Sr2NI (R-3m): calculated and measured properties

Lattice constant c: calculated: PBEsol 23.07 Å; HSE06 23.3 Å; PBE 23.48 Å | measured: 23.114 Å (powder diffraction); 23.055 Å (150 K, diffraction)
Volume: calculated: PBEsol 26.17 Å³/atom; PBE 27.53 Å³/atom; HSE06+D3 25.46 Å³/atom; PET-OMat-S+D3(BJ) (machine-learned potential) 26.39 Å³/atom; optB88-vdW 26.98 Å³/atom; CHGNet 0.3.0 (machine-learned potential) 27.83 Å³/atom; r2SCAN+rVV10 26.58 Å³/atom; LDA 25.07 Å³/atom; r2SCAN 27.05 Å³/atom; HSE06 26.93 Å³/atom; PET-OMAD-S (machine-learned potential) 26.02 Å³/atom; PET-MAD-S 1.6 (machine-learned potential) 27.05 Å³/atom; PBE+D3 26.8 Å³/atom; PET-OMat-S (machine-learned potential) 27.52 Å³/atom | measured: 26.83 Å³/atom (diffraction); 26.69 Å³/atom (150 K, diffraction)
Lattice constant a: calculated: PBEsol 3.964 Å; HSE06 4.002 Å; PBE 4.031 Å | measured: 4.01 Å (diffraction); 4.005 Å (150 K, diffraction)